DFT results

NbMoAl10 (R-3) (-2% uniaxial strain along [0001]) was studied in GGA-PBEsol, where its cell parameter a equals 4.989 Å, its c-axis lattice parameter equals 25.80 Å, its theoretical density equals 4.109 g cm⁻³, its mean NN distance equals 2.686 Å, its shortest bond length from Al to its first coordination sphere equals 2.678 Å and its maximum first-shell Al–neighbour separation r$_{max}$ equals 2.983 Å.
Within GGA-PBEsol, CdBiS$_2$Cl (Pnma, #62) (biaxially strained by -1% in the (100) plane) is found to have a cell parameter a of 9.496 Å, a b lattice parameter of 3.915 Å, a c-axis lattice parameter of 12.40 Å, a theoretical density of 6.068 g cm⁻³, a mean NN distance of 2.607 Å and a shortest bond length from Cl to its first coordination sphere of 2.664 Å. Experiment gives CdBiS2Cl (Pnma) a = 9.541 Å (293.15 K, X-ray diffraction, on the paper's own axes).
InGaScAlO$_6$ (Cm, #8) was studied in GGA-PBE, where its cell parameter a equals 12.99 Å, its b lattice parameter equals 3.200 Å, its c-axis lattice parameter equals 6.007 Å, its theoretical density equals 4.791 g cm⁻³, its mean NN distance equals 1.882 Å and its lattice angle β of the conventional cell equals 101.9 deg.
Within GGA-PBEsol, Zr$_3$TiN$_4$ (R-3m, #166) (biaxially strained by -2% in the (0001) plane) is found to have a cell parameter a of 3.102 Å, a c-axis lattice parameter of 31.47 Å, a theoretical density of 7.174 g cm⁻³, a mean NN distance of 2.206 Å, a shortest bond length from Zr to its first coordination sphere of 2.244 Å and a maximum first-shell Zr–neighbour separation r$_{max}$ of 2.249 Å.
BiAlS$_3$ (R3c, #161) (at 1 gigapascals) was studied in GGA-PBEsol, where its cell parameter a equals 6.597 Å, its c-axis lattice parameter equals 16.41 Å, its theoretical density equals 5.352 g cm⁻³, its mean NN distance equals 2.451 Å, its shortest bond length from Al to its first coordination sphere equals 2.376 Å and its maximum first-shell Al–neighbour separation r$_{max}$ equals 2.471 Å.
Co$_4$Pd$_3$Ni (Amm2, #38) (biaxially strained by -2% in the (001) plane) was studied in GGA-PBEsol, where its cell parameter a equals 2.556 Å, its b lattice parameter equals 14.06 Å, its c-axis lattice parameter equals 5.291 Å, its theoretical density equals 10.72 g cm⁻³, its mean NN distance equals 2.474 Å and its shortest bond length from Pd to its first coordination sphere equals 2.457 Å.
Within r²SCAN, niobium(IV) oxide (C2/m, #12) (biaxially strained by +1.2% in the (100) plane) is found to have a cell parameter a of 13.10 Å, a b lattice parameter of 3.913 Å, a c-axis lattice parameter of 6.920 Å, a theoretical density of 5.053 g cm⁻³, a mean NN distance of 1.936 Å and a shortest bond length from Nb to its first coordination sphere of 1.778 Å. In the lab, unstrained NbO2 (tetragonal, I41/a) shows a density of 5.9 g/cm³ (theoretical density).
Within PBE+D3(BJ), In4Se3S (R3m) (-1.6% biaxial strain in the (0001) plane) is found to have a cell parameter a of 3.959 Å, a c-axis lattice parameter of 49.55 Å, a theoretical density of 5.395 g cm⁻³, a mean NN distance of 2.620 Å, a shortest bond length from S to its first coordination sphere of 2.554 Å and a maximum first-shell S–neighbour separation r$_{max}$ of 2.554 Å.
Within GGA-PBE, aluminium orthophosphate (P6$_3$mc, #186) (biaxially strained by +1.2% in the (0001) plane) is found to have a cell parameter a of 5.400 Å, a c-axis lattice parameter of 8.622 Å, a theoretical density of 1.860 g cm⁻³, a mean NN distance of 1.568 Å, a shortest bond length from Al to its first coordination sphere of 1.740 Å and a maximum first-shell Al–neighbour separation r$_{max}$ of 1.751 Å. In the lab, unstrained AlPO4 (berlinite, P3121) shows a density of 2.62 g/cm³ (298 K).
Within GGA-PBE, LiPbTiH$_6$ (I-4m2, #119) is found to have a cell parameter a of 5.288 Å, a c-axis lattice parameter of 7.477 Å, a theoretical density of 4.258 g cm⁻³ and a mean NN distance of 1.933 Å.
Sn$_2$Ge$_3$Se$_5$ (C2/m, #12) was studied in GGA-PBEsol, where its cell parameter a equals 13.46 Å, its b lattice parameter equals 4.033 Å, its c-axis lattice parameter equals 9.880 Å, its theoretical density equals 6.048 g cm⁻³, its mean NN distance equals 2.794 Å and its lattice angle β of the conventional cell equals 119.5 deg.
Pb$_5$S$_4$Se (I4/mmm, #139) was studied in DFT-LDA, where its cell parameter a equals 4.167 Å, its c-axis lattice parameter equals 29.44 Å, its theoretical density equals 8.076 g cm⁻³ and its mean NN distance equals 2.920 Å.
Within GGA-PBEsol, Ga$_2$Al$_4$PAs$_5$ (P3m1, #156) is found to have a cell parameter a of 3.978 Å, a c-axis lattice parameter of 19.64 Å, a theoretical density of 4.029 g cm⁻³ and a mean NN distance of 2.432 Å.
Within r2SCAN+D3(BJ), Mo$_2$SSe$_3$ (Imm2, #44) (biaxially strained by +2% in the (010) plane) is found to have a cell parameter a of 3.335 Å, a b lattice parameter of 25.50 Å, a c-axis lattice parameter of 5.776 Å, a theoretical density of 6.233 g cm⁻³, a mean NN distance of 2.497 Å and a shortest bond length from S to its first coordination sphere of 2.417 Å.
elemental tin (Pm-3m, #221) was studied in GGA-PBEsol, where its cell parameter a equals 3.027 Å, its theoretical density equals 7.111 g cm⁻³, its mean NN distance equals 3.027 Å, its shortest bond length from Sn to its first coordination sphere equals 3.027 Å and its maximum first-shell Sn–neighbour separation r$_{max}$ equals 3.027 Å. Experimentally, Sn (white tin (β, body-centred tetragonal), I41/amd) has a density of 7.3 g/cm³.
zinc-blende gallium mononitride (F-43m, #216) was studied in GGA-PBE, where its cell parameter a equals 4.549 Å, its theoretical density equals 5.907 g cm⁻³ and its mean NN distance equals 1.970 Å. In experiments on it, a = 4.5 Å (cubic) and the density is 6.095 g/cm³ (zincblende).